{"compound": "C6H6N2O4S", "space_group": "Cc", "method": "HSE06+D3", "unit cell dimension a [Å]": 7.350, "lattice parameter b [Å]": 14.45, "c [Å]": 7.268, "volumetric mass density [g/cc]": 1.743, "average nearest-neighbor distance [Å]": 1.179, "β (conventional cell) [deg]": 93.51}
{"compound": "MoTa2Ge2Si4", "space_group": "C2", "system": "P = 6 GPa", "method": "r2SCAN", "unit cell dimension a [Å]": 4.719, "lattice parameter b [Å]": 8.263, "c [Å]": 6.549, "volumetric mass density [g/cc]": 9.305, "average nearest-neighbor distance [Å]": 2.543}
{"compound": "Si2GeSn", "space_group": "P2/m", "system": "+1.5% biaxial strain in the (010) plane", "method": "r2SCAN", "unit cell dimension a [Å]": 7.174, "lattice parameter b [Å]": 4.044, "c [Å]": 7.216, "volumetric mass density [g/cc]": 4.164, "average nearest-neighbor distance [Å]": 2.480, "shortest Ge nearest-neighbour distance [Å]": 2.443}
{"compound": "AlGa2NP2", "space_group": "P3m1", "method": "r2SCAN", "unit cell dimension a [Å]": 3.643, "c [Å]": 17.95, "volumetric mass density [g/cc]": 3.901, "average nearest-neighbor distance [Å]": 2.147}
{"compound": "CoLa2MgO6", "space_group": "R-3", "system": "uniaxial [0001] strain of +0.8%", "method": "r2SCAN", "unit cell dimension a [Å]": 5.460, "c [Å]": 13.28, "volumetric mass density [g/cc]": 6.643, "average nearest-neighbor distance [Å]": 2.003, "shortest Co nearest-neighbour distance [Å]": 1.873, "maximum first-shell Co–neighbour separation r_max [Å]": 1.873}
{"compound": "As4GeS8", "space_group": "F-43m", "system": "P = 1.5 GPa", "method": "HSE06", "unit cell dimension a [Å]": 10.43, "volumetric mass density [g/cc]": 3.677, "average nearest-neighbor distance [Å]": 2.326, "shortest As nearest-neighbour distance [Å]": 2.401, "maximum first-shell As–neighbour separation r_max [Å]": 2.752, "(V − V_0)/V_0 [%]": -3.132}
{"compound": "Sn3Pd7", "space_group": "C2/m", "system": "(001) in-plane biaxial strain of +3%", "method": "r2SCAN", "unit cell dimension a [Å]": 14.87, "lattice parameter b [Å]": 4.267, "c [Å]": 5.624, "volumetric mass density [g/cc]": 10.83, "average nearest-neighbor distance [Å]": 2.710, "shortest Sn nearest-neighbour distance [Å]": 2.666}
{"compound": "C48H26N20", "space_group": "P-1", "system": "P = 1.5 GPa", "method": "rVV10", "unit cell dimension a [Å]": 6.599, "lattice parameter b [Å]": 10.28, "c [Å]": 13.95, "volumetric mass density [g/cc]": 1.591, "average nearest-neighbor distance [Å]": 1.162, "shortest N nearest-neighbour distance [Å]": 1.029, "observed": "C48H26N20 (P-1): a = 6.886, b = 10.615, c = 14.45 Å (single crystal, 200 K, single-crystal X-ray diffraction, on the paper's own axes)"}
{"compound": "CaSbAsO6", "space_group": "P312", "method": "HSE06", "unit cell dimension a [Å]": 5.051, "c [Å]": 5.092, "volumetric mass density [g/cc]": 4.911, "average nearest-neighbor distance [Å]": 1.919}
{"compound": "Pd3Cu2In2", "space_group": "R-3m", "system": "+0.5% biaxial strain in the (0001) plane", "method": "r2SCAN", "unit cell dimension a [Å]": 4.496, "c [Å]": 19.09, "volumetric mass density [g/cc]": 10.08, "average nearest-neighbor distance [Å]": 2.598, "shortest In nearest-neighbour distance [Å]": 2.636, "maximum first-shell In–neighbour separation r_max [Å]": 3.347}
{"compound": "Fe4Co4PtNi", "space_group": "Amm2", "method": "PBEsol", "unit cell dimension a [Å]": 3.514, "lattice parameter b [Å]": 3.580, "c [Å]": 17.87, "volumetric mass density [g/cc]": 10.53, "average nearest-neighbor distance [Å]": 2.477, "shortest Fe nearest-neighbour distance [Å]": 2.453}
{"compound": "CsBrF6", "space_group": "R-3m", "system": "uniaxial [0001] strain of +1.5%", "method": "HSE06", "unit cell dimension a [Å]": 5.834, "c [Å]": 16.29, "volumetric mass density [g/cc]": 3.391, "average nearest-neighbor distance [Å]": 2.049, "shortest Cs nearest-neighbour distance [Å]": 3.346, "maximum first-shell Cs–neighbour separation r_max [Å]": 3.346}
{"compound": "Al4AgCoRu3", "space_group": "Fmm2", "system": "(001) in-plane biaxial strain of +3.6%", "method": "r2SCAN", "unit cell dimension a [Å]": 4.563, "lattice parameter b [Å]": 13.57, "c [Å]": 8.301, "volumetric mass density [g/cc]": 7.469, "average nearest-neighbor distance [Å]": 2.578, "shortest Co nearest-neighbour distance [Å]": 2.612}
{"compound": "Si3Al2C2N3", "space_group": "R3m", "system": "P = 16 GPa", "method": "PBEsol", "unit cell dimension a [Å]": 2.839, "c [Å]": 34.85, "volumetric mass density [g/cc]": 4.183, "average nearest-neighbor distance [Å]": 1.939, "average Al-site bond length (6 nearest neighbors) [Å]": 2.044}
{"compound": "Sn2TiZrSe2", "space_group": "P4mm", "system": "P = 3 GPa", "method": "r2SCAN", "unit cell dimension a [Å]": 3.896, "c [Å]": 8.161, "volumetric mass density [g/cc]": 7.164, "average nearest-neighbor distance [Å]": 2.753, "shortest Ti nearest-neighbour distance [Å]": 2.715, "maximum first-shell Ti–neighbour separation r_max [Å]": 2.957}
{"compound": "Al4Ni4TbMg4", "space_group": "I4/mmm", "method": "PBE", "unit cell dimension a [Å]": 8.906, "c [Å]": 5.218}